First-principles data

Task: estimate the MACE-MPA-0 (machine-learned potential) result for ordered AlP0.125As0.375Sb0.5 in C2.
Answer: elastic Debye temperature 315.8 K

Q: What does HSE06 give for ordered Ga1.5Al1.5P2N in P3m1?
A: The elastic Debye temperature is 521.6 K.

Task: estimate the PET-OMat-S (machine-learned potential) result for ordered Sn0.5Si2.5N4 in Pm.
Answer: elastic Debye temperature 705.5 K

Task: estimate the r2SCAN result for Co1 Ni1 Ta1 in Cmcm.
Answer: elastic Debye temperature 386.5 K

Task: estimate the PET-MAD-S 1.6 (machine-learned potential) result for Ga2AlSb2P in Imm2.
Answer: elastic Debye temperature 306.6 K

Task: estimate the PBEsol result for Pd2CdAuZn in Cmcm.
Answer: elastic Debye temperature 262.2 K

Task: estimate the r2SCAN result for Cd4HgSTe4 in R3m.
Answer: elastic Debye temperature 160.9 K

Task: estimate the GAM result for Cd2HgS3 in Imm2.
Answer: elastic Debye temperature 199.2 K

Q: What does PBEsol give for Ni5 S1 in C2/m?
A: The elastic Debye temperature is 433.1 K.

Q: What does r2SCAN give for Bi1 Sc5 Se4 in Immm?
A: The elastic Debye temperature is 324.8 K.

Q: What does HSE12s give for La1 Ru1 Si2 in Cmcm?
A: The elastic Debye temperature is 439.1 K.

Task: estimate the HSE06 result for MoP in P63/mmc.
Answer: elastic Debye temperature 647.9 K
In experiments on MoP (hexagonal WC-type, P-6m2), the Debye temperature is 573 K (single crystal, calorimetric, specific heat).

Task: estimate the r2SCAN result for Ga1 N1 Ti3 in Cmcm.
Answer: elastic Debye temperature 627.2 K

Q: What does PBEsol give for Cd1 Mg2 Se4 Sn1 in Pmm2?
A: The elastic Debye temperature is 290.3 K.

Q: What does r2SCAN give for Al2 Cu1 Ti1 in P4/mmm?
A: The elastic Debye temperature is 549.4 K.

Q: What does r2SCAN give for NaAlSe2 in P-3m1?
A: The elastic Debye temperature is 337.5 K.

Task: estimate the PET-OMat-S (machine-learned potential) result for Fe1 Lu1 Si1 in I4/mmm.
Answer: elastic Debye temperature 340.9 K

Q: What does PBEsol give for hexagonal close-packed Ti?
A: The elastic Debye temperature is 400.9 K.
When Ti (P63/mmc) is measured, the Debye temperature is 425 K (calorimetric, low-temperature specific heat).

Task: estimate the PBEsol result for RbRhSe2 in R-3m.
Answer: elastic Debye temperature 260.5 K

Task: estimate the r2SCAN result for Ag2AuGaF6 in C2/m.
Answer: elastic Debye temperature 220.5 K

Q: What does PET-OMat-S (machine-learned potential) give for Co1 Ru1 Zr2 in R-3m (remark: not the ground state)?
A: The elastic Debye temperature is 339.2 K.

Task: estimate the r2SCAN result for Cd2 In1 O6 Sb1 in R3.
Answer: elastic Debye temperature 440.5 K

Q: What does PBEsol give for As1 Ge1 La4 Te2 in P2/m?
A: The elastic Debye temperature is 245.2 K.

Q: What does PBEsol give for ordered Hf0.5Zr0.5O2 in Pm?
A: The elastic Debye temperature is 500.9 K.

Q: What does PBEsol give for B6 La1 in Pm-3m?
A: The elastic Debye temperature is 807.1 K, the elastic constant C11 is 487.8 GPa, the elastic constant C12 is 26.55 GPa, the elastic constant C13 is 27.38 GPa, the elastic constant C33 is 488.5 GPa and the elastic constant C44 is 92.99 GPa.
In the lab, it shows a Debye temperature of 404 K (298 K, from elastic constants, derived from measured elastic constants), a C11 of 453 GPa, a C12 of 18 GPa (single crystal, 200 K, ultrasonic) and a C44 of 84 GPa (single crystal, 200 K, ultrasonic).

Task: estimate the r2SCAN result for Hf4 Mo1 N6 Nb1 in Amm2.
Answer: elastic Debye temperature 548.0 K

Task: estimate the PBEsol result for Mg2 Pt1 Sr1 in Cmcm.
Answer: elastic Debye temperature 235.6 K

Task: estimate the HSE06 result for B4 Rh2 Ta1 in Immm.
Answer: elastic Debye temperature 643.7 K

Q: What does LDA give for Cd1 H6 Sr2 in P-3m1?
A: The elastic Debye temperature is 418.7 K.

Q: What does r2SCAN give for wurtzite-derived Mg2SbN3?
A: The elastic Debye temperature is 538.6 K.

Q: What does PBEsol give for Ba1 Bi1 Cs1 in P4/nmm (at 3 GPa)?
A: The elastic Debye temperature is 72.58 K.

Task: estimate the r2SCAN result for Cs2 Hg1 Rb2 Sb2 in R-3m.
Answer: elastic Debye temperature 90.70 K